Computed values

NiAs-type chromium monotelluride, +2% biaxial strain in the (0001) plane, other dimensions held by r2SCAN (remark: not the ground state) => calculated band gap 0.00 eV [experiment: unstrained CrTe (B8_1 (NiAs type), P63/mmc): band gap = 0 eV (metallic, no gap)]
monoclinic In₄PAs₂Sb (space group Pm, No. 6) by r2SCAN => calculated band gap 0.00 eV
trigonal GaIn₂SeS₃ (space group P3m1, No. 156) by PBE => calculated band gap 0.00 eV
trigonal GaIn₂SbAs₂ (space group P3m1, No. 156), +1.6% uniaxial strain along [0001] by PBEsol => calculated band gap 0.00 eV
TiMoSSe3 (space group P3m1), on the lattice of WMoSSe3 by optB88-vdW => calculated band gap 0.00 eV
GeSi5 (space group P-3m1) by PBE => calculated band gap 0.35 eV
trigonal MoWS₂Se₂ (space group P3m1, No. 156), -1.2% biaxial strain in the (0001) plane by HSE06@PBE => calculated band gap 1.13 eV [experiment: MoWS2Se2 (alloy, P63/mmc): optical gap = 1.74 eV (nanostructure, UV-Vis absorbance)]
monoclinic MnCr₃Se₄ (space group P2/m, No. 10) by LDA (remark: not the ground state) => calculated band gap 0.00 eV
InGaAlP3 (space group Imm2), +2% biaxial strain in the (001) plane by GW (G₀W₀@PBE) => calculated band gap 1.95 eV
cubic perovskite calcium titanium oxide, +2% biaxial strain in the (001) plane by r2SCAN => calculated band gap 2.21 eV [experiment: unstrained CaTiO3 (orthorhombic perovskite, Pnma): band gap = 3.46 eV]
rhombohedral In₃ScB₃ (space group R3m, No. 160) by PBEsol => calculated band gap 0.00 eV
WSeTe, 2D sheet, +0.5% uniaxial strain along a shortest lattice vector by HSE06@PBE => calculated band gap 1.86 eV
rhombohedral thallium bismuth telluride (TlBiTe₂) (space group R3̄m, No. 166) by PBE => calculated band gap 0.41 eV
tetragonal Zr₄HfO₁₀ (space group I4/mmm, No. 139), -2.25% biaxial strain in the (001) plane by SCAN => calculated band gap 3.69 eV
VMoSe3S (space group P3m1), on the lattice of WMoSe3S by PBE+D3(BJ) => calculated band gap 0.00 eV
SnBi2Te4, sheet by WC => calculated band gap 0.70 eV
tetragonal Sn₂KCsCl₆ (space group P4/mmm, No. 123) by r2SCAN => calculated band gap 0.81 eV
trigonal Ga₃InSe₃S (space group P3m1, No. 156) by WC => calculated band gap 0.59 eV
SnSiO4 (space group C2) by PBE => calculated band gap 3.11 eV
willemite-II Si3N4 (space group I-43d), +2% biaxial strain in the (001) plane, other dimensions held by PBE0@PBE => calculated band gap 6.08 eV [experiment: unstrained Si3N4 (amorphous): band gap = 5.0 eV (stoichiometric)]
tetragonal In₆P₃As₂Sb (space group P4̄m2, No. 115), at 6 GPa by revTPSS => calculated band gap 0.41 eV
WMoS4 (space group P-6m2), +2% biaxial strain in the (0001) plane by GW (G₀W₀@PBE) => calculated band gap 1.07 eV [experiment: unstrained WMoS4 (alloy, P63/mmc): band gap = 1.4 eV (photoluminescence at ambient conditions)]
TiHfS₂Se₂, 2D sheet, +1.6% biaxial strain in its plane by PBEsol (remark: doubtful: the gap is so narrow that the bands may be crossed or inverted) => calculated band gap 0.06 eV
rhombohedral Nb₂TiZrN₄ (space group R3m, No. 160) by optB88-vdW => calculated band gap 0.00 eV
orthorhombic Hf₃Zr₃N₈ (space group Imm2, No. 44) by HSE06 => calculated band gap 1.75 eV
cubic Co₄MoNb (space group F4̄3m, No. 216), +1% uniaxial strain along [111] by PBEsol => calculated band gap 0.00 eV
rhombohedral NbLi₇O₆ (space group R3, No. 146), -1% biaxial strain in the (0001) plane by HSE06@PBE => calculated band gap 5.85 eV
zinc-blende silver(I) iodide, started as zinc blende by HSE06 => calculated band gap 2.05 eV [experiment: band gap = 2.8 eV (zincblende)]
tetragonal gallium orthophosphate (GaPO₄) (space group I4̄, No. 82) by revPBE => calculated band gap 4.87 eV [experiment: GaPO4 (P3121): band gap = 7.1 eV]
ferroelectric orthorhombic hafnium dioxide, +2% uniaxial strain along [100], other dimensions held by PBEsol => calculated band gap 4.27 eV [experiment: unstrained HfO2 (phase not stated): band gap = 6.0 eV]
rhombohedral PbGe₄Se₃Te₂ (space group R3m, No. 160) by r2SCANh (remark: doubtful) => calculated band gap 0.73 eV
trigonal Al₃P₂As (space group P3m1, No. 156), +1.5% uniaxial strain along [0001] by GW (G₀W₀@PBE) => calculated band gap 1.87 eV